First-principles data

With r²SCAN, we obtain for Fe2O(BO3) in Pnma a magnetization M of 0.00 μ_B/atom.
With HSE06, we obtain for TlWF6 in R-3m a calculated minimum direct band gap of 2.06 eV and a density of 5.65 g/cm3.
Calculations on CdIn2S4 in Fd-3m with GW (G0W0 from r2SCAN) yield a calculated E_gap of 2.50 eV. In the lab, it shows a band gap of 2.3 eV (spinel).
With r2SCAN+rVV10, we obtain for KLaTc2O6 in R-3 a mean atomic volume of 12.3 A^3/atom.
With r²SCAN, we obtain for LaIrSbH2 in P63/mmc a mean atomic volume of 15.7 A^3/atom.
Calculations on SbBO4 in I41/a with r²SCAN yield a mean atomic volume of 8.4 A^3/atom.
Calculations on Ti5Mo5Ge2B4 in I4 with r²SCAN yield a magnetization M of 0.00 μ_B/atom.
Calculations on La2NbReN6 in P21 with r2SCAN+rVV10 yield a density of 8.15 g/cm3, an energy relative to competing phases of -17 meV atom⁻¹ and a cohesive energy Ec of 6.43 eV atom⁻¹.
Calculations on SrMg5P4 in P-3m1 with LAK yield a magnetization M of 0.00 μ_B/atom.
Calculations on Fe3Ge2Sb in P6/mmm with PBE yield a maximum local moment m_max of 1.64 Bohr magnetons, a saturation magnetic polarisation Js of 0.00 T, an abs(P(EF)) of 0.0 % and an energy gain of the FM state over the most stable alternative spin configuration of -22 meV per magnetic atom.
With r2SCAN+rVV10, we obtain for Th2(CN2)N2 in Fmmm a calculated E_gap of 2.42 eV.
Calculations on LiFePO4 in Cmcm with r2SCAN+U yield a density of 3.70 g/cm3. Experimentally, LiFePO4 (triphylite, Pnma) has a density of 3.58 g/cm³ (specific gravity).
With r2SCAN+D4, we obtain for hypochlorous acid in I-4 a mean atomic volume of 20.5 A^3/atom.
With r²SCAN, we obtain for Cs2LiInF6 in P63mc a mean atomic volume of 17.0 A^3/atom.
With r²SCAN, we obtain for cobalt pyroborate in P-1 (remark: the magnetic order is undecided) a maximum local moment m_max of 2.57 Bohr magnetons.
With r2SCAN+rVV10, we obtain for LiHo(CN2)2 in Pnnm a density of 4.16 g/cm3.
Calculations on KInS2 in I4/mcm with HSEsol yield a calculated minimum direct band gap of 3.27 eV, a density of 3.66 g/cm3 and an energy relative to competing phases of 25 meV atom⁻¹.
With PBE, we obtain for Ta4RhB4 in C2/m a density of 13.71 g/cm3, an energy relative to competing phases of 37 meV atom⁻¹, a cohesive energy Ec of 7.77 eV atom⁻¹ and a N(EF) of 0.30 per eV per atom.
With r2SCAN+rVV10, we obtain for K2NiO3 in Cmcm a mean atomic volume of 17.2 A^3/atom.
Calculations on VCrB4 in R3m with r²SCAN yield a B0 of 262 GPa.
Calculations on K2CoIO6 in I4/mmm with r2SCAN+rVV10 yield a formation enthalpy of -1.11 eV atom⁻¹.
With r2SCAN+D3, we obtain for Mg(OH)2·H2O in P21 a density of 2.13 g/cm3 and an energy relative to competing phases of 25 meV atom⁻¹.
With r2SCAN+U fit to orders, we obtain for Ba2CoF6 in I4/mmm a magnon band width W_mag (fit to spin configurations) of 24 meV, a Weiss constant from a fit to ordered spin states of -142 K, a magnon speed from a fit to the energies of magnetic configurations of 10.5 km s⁻¹ and a mean-field Néel temperature T_N from energy mapping of 139 K.
With r²SCAN, we obtain for Li8Sb2Te in Immm a mean atomic volume of 19.2 A^3/atom.
Calculations on BaReO3 in Pm-3m with r²SCAN yield a density of 9.34 g/cm3 and a cohesive energy Ec of 5.93 eV atom⁻¹.
Calculations on Rb2TlSb3 in R3m with HSEsol yield a calculated minimum direct band gap of 0.99 eV and a density of 5.74 g/cm3.
With r2SCAN+rVV10, we obtain for RbBaPdS7 in C2/m a magnetization M of 0.00 μ_B/atom.
With r²SCAN, we obtain for B1 zirconium monocarbide a mean atomic volume of 13.1 A^3/atom. Experimentally, it has a volume of 12.98 Å³/atom (298 K, diffraction).
With r²SCAN, we obtain for Mg2NiIr in Fm-3m a calculated E_gap of 0.00 eV.
Calculations on (BrCl)(ICl) in Cm with r2SCAN+D4 yield a calculated E_gap of 1.71 eV.
Calculations on Ce2YbHfO6 in P21/c with r2SCAN+U yield a mean atomic volume of 14.3 A^3/atom.
With HSE06, we obtain for cesium fluorosilicate in Fm-3m a calculated E_gap of 9.54 eV.